Calculated properties

HSE06@PBE gives the (11-20) face of rhombohedral GeTe (8.4 Å thick film) a calculated electronic band gap of 1.05 eV. Experimentally, bulk GeTe (distorted rock salt, R3m) has a band gap of 0.6 eV.

PET-MAD-S 1.6+D3(BJ) (machine-learned potential) gives Ga2Sc5InN8 (gallium scandium indium nitride) [P1, #1] a bulk modulus of 142 GPa.

PBE+D3(BJ) predicts that GaS (gallium sulfide) [P6_3mc, #186] has a volume per atom of 21.7 A^3/atom. Experimentally, GaS (P63/mmc) has a volume of 21.57 Å³/atom (diffraction).

MS2 gives a Si atom occupying a P lattice site (site 1 of 5) in Ga6P5As [P3m1, #156] (dopant: Si, 20%) a calculated largest energy gap near the Fermi level of 0.289 eV and a calculated energy gap between occupied and unoccupied states of 0.000 eV.

MACE-MPA-0 (machine-learned potential) gives GeSiO4 [Cmmm] a volume per atom of 8.9 A^3/atom.

WC predicts that AgCdVO4 (silver cadmium vanadium oxide) [Pnma, #62] (remark: doubtful: it includes the strain energy of another functional's geometry) has an E_f of -1.55 eV/atom.

DFT (LDA) gives a nanosheet of NbSe2 (niobium selenide) [P6_3/mmc, #194] (3 layers thick) a work function Φ of 5.84 eV. Experiment gives NbSe2 (P63/mmc) a work function of 5.9 eV.

SCAN predicts that a sheet of CdBiO2Cl has a calculated largest energy gap near the Fermi level of 3.490 eV and a calculated energy gap between occupied and unoccupied states of 3.490 eV.

DFT-PBEsol predicts that the (11-20) face of ordered Cd0.5Zn0.5O [R3m, #160] (6.9 Å thick film) has an EA of 4.84 eV.

DFT-PBE gives a neutral Se-on-S antisite defect (site 2 of 3) in a sheet of SnSSe (relative to the pure elements, supercell of 27 atoms) (remark: doubtful: it includes the strain energy of another functional's geometry) an E_form of 0.09 eV.

DFT-PBEsol predicts that the (001) face of Pb3Se2Te [Immm, #71] (13.2 Å thick film) has an ionization potential (IP) of 4.63 eV.

MS2 predicts that the (111) face of fluorite-type AuAl2 (13.9 Å thick film) has a work function Φ of 4.32 eV.

r2SCAN+rVV10 predicts that the (111) face of L12-ordered Fe3Pd (8.5 Å thick film) has a density of states N(E) averaged over approximately EF ± 0.2 eV of 1.030 states/eV per atom, a near-EF spin polarization of -74.12 % and a maximum spin magnetic moment on a single atom of 3.077 μB.

WC predicts that ZrTaSiGe [Pmmm, #47] has a density of states N(E) averaged over approximately EF ± 0.4 eV of 0.505 states/eV per atom.

BLYP gives the (010) face of Ti2HfCN2 [Imm2, #44] (8.7 Å thick film) a density of states N(E) averaged over approximately EF ± 0.2 eV of 0.291 states/eV per atom.

DFT-PBEsol gives the (100) face of β-ThNi2P2 (6.1 Å thick film) a γ_surf of 1.46 J/m2.

DFT-PBE predicts that the (11-20) surface of AgSbTe2 [R-3m] (4.4 Å film) has an average nearest-neighbor distance of 2.737 angstrom, a film thickness measured between the outermost atomic centers of 2.336 angstrom and a shortest interatomic distance of 2.715 angstrom.

revPBE predicts that the (11-20) face of ordered Ga0.5Al0.5Sb [R3m, #160] (6.6 Å thick film) (remark: doubtful: it includes the strain energy of another functional's geometry) has a γ_surf of 0.47 J/m2.

revPBE gives the Al-Ni compound AlNi [P4/mmm, #123] (remark: doubtful: the cell and its end members may not have kept one structure) an alloy formation energy referenced to the Fm-3m phases of aluminum and nickel of -650.1 meV atom⁻¹.

PET-OMat-S (machine-learned potential) predicts that the (001) face of B20 MnSi [P2_13, #198] (4.5 Å thick film) has a γ_surf of 2.03 J/m2.

DFT-PBE predicts that a neutral Ta vacancy defect (site 2 of 3) in ordered Ta1.5Nb0.5O5 [Amm2, #38] (28-atom supercell) has a net magnetic moment of the simulation cell (spin only) of 5 μB and a maximum spin magnetic moment on a single atom of 1.159 μB.

DFT-PBEsol gives Al5GaSb2As4 [P3m1, #156] (remark: doubtful: the gap is so narrow that the bands may be inverted) an electron effective mass of 0.07 m_e.

PET-MAD-S 1.6 (machine-learned potential) gives Zr substituting for Ta (site 1 of 2) in Ta3Mo2C5 [C2/m] (1 in 9) a ΔE_sub of -0.80 eV.

DFT-PBE gives the (11-20) surface of Al2NP [P3m1] (6.9 Å film) an EA of 3.72 eV.

PBE+D3(BJ) predicts that AgSiF6 [P-1, #2] has an E_f of -2.31 eV/atom.

DFT-r2SCAN predicts that the (10-10) face of LaYO3 (lanthanum yttrium oxide) [R32, #155] (5.2 Å thick film) has an EA of 1.50 eV.

DFT-PBE predicts that the (111) face of face-centered cubic Pd (9.1 Å thick film) has an average nearest-neighbor distance of 2.782 angstrom, a film thickness measured between the outermost atomic centers of 6.833 angstrom and a shortest interatomic distance of 2.778 angstrom.

DFT-PBE gives ordered SrTe0.25Se0.75 [Pm-3m, #221] (remark: doubtful: it includes the strain energy of another functional's geometry) an energy relative to the composition-weighted average of SrTe and SrSe in their Fm-3m forms of 30.92 meV atom⁻¹.

DFT-PBEsol predicts that HfWO4 (hafnium tungsten oxide) [P2_1, #4] has a softest optical mode frequency at q = 0 (negative if unstable) of 114.4 cm-1.

PW91 predicts that a Zn atom occupying an Ag lattice site (site 4 of 5) in Li-Ag compound Li3Ag5 [P3m1, #156] (dopant: Zn, 5%) has a density of states N(E) averaged over approximately EF ± 0.4 eV of 0.300 states/eV per atom.

DFT-PBEsol gives Sn3Ge3P5N3 [P-6, #174] (remark: doubtful: the cell and its end members may not have kept one structure) an energy relative to the composition-weighted average of Sn3Ge3N8 and Sn3Ge3P8 in their P-6 forms of 250.8 meV atom⁻¹.

PET-MAD-S 1.6 (machine-learned potential) predicts that the (001) face of cristobalite-type GeO2 [P4_12_12, #92] (5.4 Å thick film) has a γ_surf of 1.69 J/m2.